Simulation summary

* CoCu3Al3 in Imm2, +0.75% biaxial strain in the (100) plane: GGA-PBEsol density of states within about 0.2 eV of the Fermi level 0.389 states/eV per atom, energy relative to the unstrained cell 0.565 meV/atom
* VMoN2 in P-3m1, -3% biaxial strain in the (0001) plane: CHGNet 0.3.0 (machine-learned potential) lowest optical phonon at the zone centre (negative if imaginary) 96.53 cm⁻¹
* CdMgSSe in R3m: GGA-PBE volume 26.3 Å³ per atom
* Co3SSe2 in P4/nmm: rev-vdW-DF2 largest spin moment on one atom 0.265 μB
* Ta5Nb2Ru7 in P4/mmm, +4.5% biaxial strain in the (001) plane: GGA-PBEsol density of states within about 0.4 eV of the Fermi level 1.144 states/eV per atom, mean in-plane stress, positive in tension -2.580 GPa
* KLaSn2O6 in P4/mmm, +3% uniaxial strain along [001], other dimensions held: PBE+D3(BJ) hole mass (harmonic mean over directions) 2.097 m_e
* ZrCS in C2/m, +1% biaxial strain in the (001) plane: PET-OMat-S (machine-learned potential) volume 15.2 Å³ per atom
* W2MoTe2SSe3, sheet: GGA-PBEsol (remark: doubtful) electron affinity 3.66 eV
* Cs2Pb2Br3I3 in Pmmm: HSE06@PBE calculated band gap 1.64 eV [experiment: Cs2Pb2Br3I3 (alloy, Pnma): band gap 2.17 eV (film, 295 K, optical absorption)]
* W2Mo2Se7Te in Pm, +0.75% biaxial strain in the (100) plane: rev-vdW-DF2 hole mass (harmonic mean over directions) 0.947 m_e, energy relative to the unstrained cell 1.402 meV/atom, mean in-plane stress, positive in tension 1.480 GPa
* HfZrO4 in P4/mmm: GGA-PBE (remark: doubtful) mean electron effective mass 0.87 electron masses
* Sr2TiRuO6 in P4/mbm, +1% biaxial strain in the (001) plane: GGA-PBE density of states within about 0.4 eV of the Fermi level 0.267 states/eV per atom, spin polarisation near the Fermi level -33.01 %, largest spin moment on one atom 1.298 μB, energy relative to the unstrained cell 2.081 meV/atom, mean in-plane stress, positive in tension 2.968 GPa
* molybdenite (MoS2) in P6_3/mmc, at 0.5 GPa: HSE06@PBE calculated band gap 1.34 eV
* MgS in F-43m: GGA-PBEsol static dielectric constant 6.7 [experiment: MgS (rock salt, Fm-3m): static permittivity 11]
* Co2GeSi in P2_1, -2.4% biaxial strain in the (100) plane: GGA-PBEsol energy relative to the unstrained cell 15.65 meV/atom, mean in-plane stress, positive in tension -9.517 GPa
* Fe2PtNi in Cmmm, -1% biaxial strain in the (010) plane: GGA-PBE density of states within about 0.2 eV of the Fermi level 0.613 states/eV per atom, spin polarisation near the Fermi level -36.61 %, largest spin moment on one atom 2.711 μB